Computed values

According to r²SCAN, VNbC2 (vanadium niobium carbide) (R-3m, no. 166) has a V/N of 10.1 Å^3/atom.

As measured, NiSi (Pnma) has a volume of 12.09 Å³/atom (diffraction). According to r²SCAN, MnP-type NiSi (Pnma) has a V/N of 11.9 Å^3/atom.

At the r²SCAN level, CGe4Si (P3m1) shows a V/N of 18.7 Å^3/atom.

At the HSE12 level, BaTiRhP2 (barium titanium rhodium phosphide) (F222, no. 22) shows a V/N of 20.4 Å^3/atom.

At the r²SCAN level, intermetallic GdRu2 (Fd-3m, no. 227) (remark: not the ground state; doubtful) shows a V/N of 17.8 Å^3/atom.

At the rev-vdW-DF2 level, Bi2S2BrCl (Pmm2, no. 25) shows a V/N of 29.9 Å^3/atom.

At the DFT-LDA level, Sn2GeSi7 (R3m) shows a V/N of 22.4 Å^3/atom.

According to r²SCAN, InAlN2 (indium aluminum nitride) (R-3m, no. 166) (at 6 GPa) has a V/N of 10.2 Å^3/atom.

According to GGA-PBEsol, Cu2Te (copper telluride) (P63/mmc, no. 194) has a V/N of 18.8 Å^3/atom.

At the rVV10 level, MoW3S4Se4 (P1, no. 1) shows a V/N of 20.0 Å^3/atom.

According to PET-OMAD-S+D3(BJ) (machine-learned potential), Ti2HgCl4 (titanium mercury chloride) (C2/m, no. 12) has a V/N of 22.3 Å^3/atom.

At the HSE level, In4Ga2As3PSb2 (P1, no. 1) shows a V/N of 28.0 Å^3/atom.

Experiment gives PbO (P4/nmm) a volume of 19.83 Å³/atom (295 K, diffraction). According to PBEsol+D3(BJ), PbO (Fm-3m) has a V/N of 16.8 Å^3/atom.

According to r²SCAN, NaLaSe2 (sodium lanthanum selenide) (P-3m1, no. 164) has a V/N of 29.3 Å^3/atom.

According to r²SCAN-L, Hf2B3C (Imm2, no. 44) has a V/N of 9.6 Å^3/atom.

According to SCAN+rVV10, Ag3AsSe4 (P-43m) has a V/N of 25.6 Å^3/atom.